## AlGa₄P₄Sb [No. 44], (001) plane strained biaxially by -2%
PBEsol results
V/N: 21.2 A^3/atom

## InBaGe [No. 12]
PBEsol results
remark: doubtful
ρ(300 K): 43.8 μΩ·cm

## Hf2GeTiO8 [Cmmm]
MACE-MPA-0 (machine-learned potential) results
formation enthalpy: -3.04 eV/atom

## brownmillerite In₂Sr₂O₅ [No. 46]
r²SCAN results
lowest optical phonon frequency at Γ (imaginary shown as negative): 76.03 cm^-1
average high-frequency dielectric constant: 3.860
direction-averaged n(0): 1.965

## Ag₂Na₄Br₃Cl₃ [No. 38]
PBEsol results
formation enthalpy: -1.30 eV/atom

## Nb₂Te [No. 129]
LDA results
average DOS within approximately ±0.4 eV of the Fermi level: 0.691 states/eV per atom

## Be₂MgF₆ [No. 162]
PET-MAD-S 1.6+D3(BJ) (machine-learned potential) results
remark: without LO-TO splitting
highest Γ-point phonon frequency: 633 cm^-1

## Xe [No. 194], pressurized to 3 GPa
sX-LDA results
calculated lowest direct bandgap: 7.176 eV
experiment: Xe (Fm-3m) at ambient pressure: band gap = 9.3 eV (exciton series limit in absorption and reflection)

## vacancy-ordered double perovskite Cs₂TeBr₆
r²SCAN results
electron band mass: 0.46 mₑ

## InHf₂C [No. 166]
PBEsol results
ρ(300 K): 12.3 μΩ·cm
experiment: InHf2C (P63/mmc): resistivity = 20 μΩ cm (polycrystal, 295 K)

## Hf2SnS3Se3 [P3m1]
optB88-vdW results
remark: doubtful: it includes the strain energy of another functional's geometry
formation enthalpy: -1.16 eV/atom

## SrClBr [R-3m]
PBEsol results
calculated bandgap: 4.62 eV

## AlZn₃Y₂ [No. 8]
PET-OMAD-S (machine-learned potential) results
shear modulus (VRH average): 48.71 GPa
modulus of elasticity (Hill average): 119.4 GPa
isotropic Poisson ratio (VRH): 0.226
polycrystalline longitudinal elastic wave velocity v_l: 4.918 km/s
S-wave velocity of the polycrystalline material: 2.927 km/s
θ_D from the mean sound velocity: 358.4 K

## ScFBrI [No. 160]
SevenNet-l3i5+D3(BJ) (machine-learned potential) results
B_0: 23 GPa

## Sc₆Zn₂O [No. 225], using the Mg₂Sc₆O cell parameters
r²SCAN results
average DOS within approximately ±0.2 eV of the Fermi level: 0.964 states/eV per atom

## Ni₃W [No. 221]
MACE-MPA-0 (machine-learned potential) results
shear modulus (VRH average): 63.51 GPa
modulus of elasticity (Hill average): 173.3 GPa
stiffness matrix element C11: 271.2 GPa
stiffness matrix element C12: 183.1 GPa
stiffness matrix element C44: 81.14 GPa
isotropic Poisson ratio (VRH): 0.364